DFT results

rock-salt calcium oxide [Fm3̄m], uniaxial [111] strain of -1.6% by GW (G₀W₀@PBE) -> calculated band gap E_g 5.9 eV [observed: unstrained CaO (rocksalt, Fm-3m): band gap 6.9 eV]
diyttrium carbide [R3̄m], (0001) in-plane biaxial strain of -1% by PBEsol -> intrinsic resistivity at 300 K 45 μΩ-cm [observed: unstrained Y2C (R-3m): resistivity 217 μΩ cm (polycrystal, 300 K)]
palladium [Fm3̄m], under an applied pressure of 4 GPa by PBEsol -> DOS within ~0.2 eV of E_F 2.075 states/eV per atom, Fermi-surface average of v_F 3.024 10⁵ m/s, Voigt–Reuss–Hill shear modulus 57.87 GPa, Young's modulus (Voigt–Reuss–Hill average) 159.9 GPa, elastic constant C11 269.9 GPa, elastic constant C12 202.8 GPa [observed: Pd (Fm-3m) at ambient pressure: shear modulus 50 GPa, C12 176.1 GPa (0 K, adiabatic); Pd (cubic, Fm-3m) at ambient pressure: C11 227.1 GPa (single crystal); Pd (fcc, Fm-3m) at ambient pressure: Young's modulus 123 GPa]
fcc Ca [Fm-3m], -4.5% biaxial strain in the (001) plane, other dimensions held by r²SCAN -> intrinsic resistivity at 300 K 8 μΩ-cm [observed: unstrained Ca (fcc, Fm-3m): resistivity 3.43 μΩ cm]